DFT results

HfTiZr4In4 (P4/m) by PET-OMat-S (machine-learned potential) → volume 23 Å³/atom
Br$_6$Ca$_6$O$_2$S (P$\bar{3}$1m), on the lattice of Ca6SO2Cl6 by MGGAC → orientationally averaged effective hole mass (harmonic average) 0.749 mₑ
FeCu8 (I4/mmm) by EAM (force field) → modulus of rigidity (Hill average) 44.25 GPa, Hill Young's modulus E$_H$ 119.8 GPa, c$_{11}$ 217.8 GPa, c$_{12}$ 68.67 GPa, c$_{13}$ 123.1 GPa, c$_{33}$ 164.4 GPa
KSbSe$_2$ (P4/mbm) by SevenNet-0 (machine-learned potential) (remark: without LO-TO splitting) → ω$_{max}$(Γ) 171 1/cm
K2AgAuS2 (C2/m) by r²SCAN → calculated band gap 2.4 eV
HfIn$_5$Ru (P4/mmm) by GGA-PBEsol → bulk modulus K 98 GPa
Al$_{12}$NbTi$_3$ (Im$\bar{3}$m) by LAK → 589 nm reflectivity 43.73 %, real part of the complex refractive index at 589 nm 2.962, k (589 nm) 2.315, real part of the complex refractive index at 193 nm 1.521, k (193 nm) 3.199
C$_7$H$_8$N$_4$S (P2$_1$) by HSE06+D3 → volume 10 Å³/atom [experimental value: volume = 10.49 Å³/atom (296 K, diffraction)]
Ge$_3$STe$_2$ (Cm) by PET-OMat-S (machine-learned potential) → modulus of rigidity (Hill average) 16.93 GPa, Hill Young's modulus E$_H$ 42.46 GPa, Poisson's ratio from the Hill-averaged bulk and shear moduli 0.254, v$_L$ (polycrystal) 3.099 km s⁻¹, transverse sound velocity v$_t$ of the polycrystalline aggregate 1.780 km s⁻¹, θ$_D$ from the mean sound velocity 198.3 K
CdHg3MgTe5 (R3m) by SevenNet-l3i5+D3(BJ) (machine-learned potential) → volume 35 Å³/atom
GeHfSe$_8$Sn$_2$ (P$\bar{1}$) by HSE06+D3(BJ) (remark: doubtful: it includes the strain energy of another functional's geometry) → ΔH$_f$ -0.6 eV atom⁻¹
PSc$_2$Se (Pmmn), -0.75% biaxial strain in the (001) plane by HSE06 → volume 19 Å³/atom
BaSbAs2 (C2/m), +2.25% shear strain between [010] and [100] by LDA → density of states N(E) averaged over approximately E$_F$ ± 0.2 eV 0.112 states/eV per atom
HfS$_6$VZr (P3m1) by rev-vdW-DF2 → net magnetization 0.1 μB per atom
L10 FePt (P4/mmm), at 8 GPa by HSE06 → density of states N(E) averaged over approximately E$_F$ ± 0.2 eV 0.346 states/eV per atom, spin polarization near the Fermi level -42.37 %, largest atomic spin magnetic moment 3.335 μB [experimental value: FePt (P4/mmm): ordered moment = 2.8 μB (for Fe, by neutron diffraction, on a bulk sample)]
Ge$_2$Ni$_3$Si$_2$Zr (Pm), +3.6% shear strain between [010] and [100] by SevenNet-l3i5 (machine-learned potential) → E$_{strain}$ 2.717 meV atom⁻¹, tangential stress 1.651 GPa
W (I4/mmm) by BLYP → volume 17 Å³/atom [experimental value: W (Im-3m): volume = 15.85 Å³/atom (298 K, diffraction)]
AgGdMg$_2$ (I4/mmm), at 1.5 GPa by PBEsol+U → net magnetization 0.0 μB per atom
AsAu$_2$Cs$_4$P (Amm2), -1.6% uniaxial strain along [100] by HSE06 → volume 36 Å³/atom
CsCrTe2 (R3m), at 2 GPa by MN15 → net magnetization 0.8 μB per atom
Ag$_9$NiTa$_2$ (P4/mmm), on the lattice of Ta2Pt9Ni by HISS → calculated band gap 0.0 eV
AgCrTa$_2$ (P4/mmm) by GGA-PBEsol → volume 16 Å³/atom
SnSrZn (P$\bar{6}$m2), on the lattice of SrAgSn by HSE03 (remark: doubtful) → average band velocity magnitude at E$_F$ 6.909 10⁵ m/s
C$_2$Hf$_3$ScTe$_2$ (P$\bar{6}$m2) by HSE06 (remark: doubtful: it includes the strain energy of another functional's geometry) → ΔH$_f$ -1.0 eV atom⁻¹